DFT results

Calculations on Ca<sub>2</sub>Cd<sub>3</sub>Si (R-3m) with PET-OMAD-S (machine-learned potential) yield an elastic stiffness constant C<sub>44</sub> of 27.39 GPa.
Calculations on Hf<sub>2</sub>RuNi (P4/mmm) (-1% isotropic strain within the (001) plane) with DFT (PBEsol) (remark: doubtful: the k-mesh, or the interpolation on it, may be too coarse) yield a density of states N(E) averaged over approximately E<sub>F</sub> ± 0.2 eV of 0.699 states/eV per atom.
Calculations on NbRu (R-3m) with PW91 yield a volume of 16.1 Å3/atom. In experiments on NbRu (P4/mmm), the volume is 15.21 Å³/atom (diffraction).
With r²SCAN+D3(BJ), we obtain for Cd<sub>3</sub>Bi<sub>2</sub>S<sub>2</sub>Cl<sub>8</sub> (C2/m) a computed minimum direct energy gap of 3.125 eV.
With DFT (PBEsol), we obtain for MnFeCo<sub>3</sub>Ni<sub>3</sub> (P-4m2) (+3.6% isotropic strain within the (001) plane) a unit cell dimension a of 3.638 Å, a c of 6.577 Å, a ρ of 8.847 g cm⁻³, an avg. NN distance r<sub>NN</sub> of 2.436 Å, a minimum distance from Ni to its nearest neighbors of 2.444 Å and a maximum first-shell bond length around nickel of 2.572 Å.
Calculations on ThDy (Pm-3m) with DFT (PBEsol) (remark: not the ground state) yield a density of states N(E) averaged over approximately E<sub>F</sub> ± 0.2 eV of 4.043 states/eV per atom, an average Fermi velocity of 1.492 10⁵ m/s, a spin polarisation near the Fermi level of -64.91 %, an elastic stiffness constant C<sub>11</sub> of 4.63 GPa, an elastic stiffness constant C<sub>12</sub> of 62.45 GPa and an elastic stiffness constant C<sub>44</sub> of 48.57 GPa.
Calculations on cubic barium zirconate (+2% isotropic strain within the (111) plane) with GW (G0W0 from PBE) yield a computed minimum direct energy gap of 4.545 eV. In experiments on unstrained BaZrO3 (cubic perovskite, Pm-3m), the smallest direct gap is 5.3 eV (Gamma-Gamma).
With DFT (PBE), we obtain for a sheet of In2Te3 a work function Φ of 5.40 eV.
Calculations on PbSnAs<sub>2</sub> (R3m) with PBE+D3(BJ) yield a formation energy per atom of 0.09 eV atom⁻¹.
Calculations on Ba<sub>3</sub>Mn<sub>4</sub>Bi<sub>8</sub> (P-1) with DFT (PBE) yield a computed gap between occupied and unoccupied bands at the sampled k-points (may overestimate the band gap, reported as 0 below 0.1 eV) of 0.00 eV.
With HSE06@PBE, we obtain for BaCaHf<sub>2</sub>O<sub>6</sub> (Fm-3m) a computed bandgap energy of 5.43 eV.
With PET-OMat-S (machine-learned potential), we obtain for Hf3As4 (I-43d) a polycrystalline longitudinal sound velocity of 4.271 km/s, a v<sub>t</sub> (polycrystal) of 2.215 km/s and a Debye temperature from elastic constants of 275.1 K.
With GFN1-xTB (tight binding), we obtain for 3C-silicon carbide (-0.5% isotropic strain within the (111) plane) (remark: without LO-TO splitting) a highest-frequency Γ mode without LO–TO splitting of 698 cm⁻¹. As measured, unstrained SiC (3C (zinc blende), F-43m) has a highest zone-centre phonon of 797.5 cm⁻¹ (292 K, FTIR reflectance).
With DFT (PBEsol), we obtain for double perovskite BYNO ([110], [001] shear strain component = +1.8%) a computed bandgap energy of 2.99 eV. Measurements on unstrained Ba2YNbO6 (Fm-3m) find a band gap of 3.8 eV (powder, diffuse reflectance).
Calculations on Lu<sub>6</sub>ZnInC<sub>2</sub> (P4/mmm) with revPBE (remark: doubtful: it includes the strain energy of another functional's geometry) yield a formation energy per atom of -0.42 eV atom⁻¹.
With DFT (PBE), we obtain for Cu<sub>2</sub>AlGaS<sub>4</sub> (I-4) (-2% isotropic strain within the (001) plane) an out-of-plane strain normal to (001) of 2.309 %.